According to HSE06@PBE, the (100) surface of SiGe [Pmma] (9.9 Å film, hydrogen-capped) has an IP of 4.88 eV.

At the LDA (VWN) level, the (111) surface of PdPt3 [Pm-3m] (4.6 Å film) shows a computed electronic band gap of 0.00 eV.

Measurements on MoO3 (Pnma) find a volume of 12.68 Å³/atom (diffraction). According to r2SCAN, MoO₃ [P4/nmm] has an atomic volume of 14.2 Å³ per atom.

At the r2SCAN level, the (101̄0) surface of wurtzite AlP (16.8 Å thick film) (remark: doubtful: it includes the strain energy of another functional's geometry) shows a surface energy σ of 0.92 J m⁻².

According to optB88-vdW, a 2D sheet of GeBiSbTe₄ [R3m] (2-layer stack) (remark: doubtful) has a work function φ of 5.52 eV.

At the PBE+rVV10L level, Ge₂N₂O [Imm2] shows a computed direct band gap of 2.760 eV.

At the r2SCAN level, MgSn₂ZnO₄ [Cmmm] shows an atomic volume of 13.7 Å³ per atom.

At the PBEsol+D3 level, Li₂Sr₆SbAsO₁₂ [R3̄] shows a hole conductivity effective mass (directional harmonic mean) of 2.086 mₑ.

At the PBE level, Sb_Si in 3R-CaSi₂ [R3̄m] (3.12% Sb-doped, under -1.2% (0001) epitaxial strain) shows a density of electronic states g(E) within roughly 0.4 eV on either side of the Fermi level of 0.247 states/eV per atom.

At the PBEsol level, ScInAlN3 [P3m1] shows a static dielectric constant κ of 33.2.

At the PBE+U level, N substituting for O (site 4 of 4) in Cu2InGaO4 [P-6m2] (1 in 24) shows a total spin moment per cell of 1 Bohr magnetons and a largest local spin magnetic moment μ_spin of 0.185 Bohr magnetons.

According to PBE, the (110) surface of NaLaO2 [I41/amd] (8.5 Å film) has an electron affinity (EA) of 1.69 eV.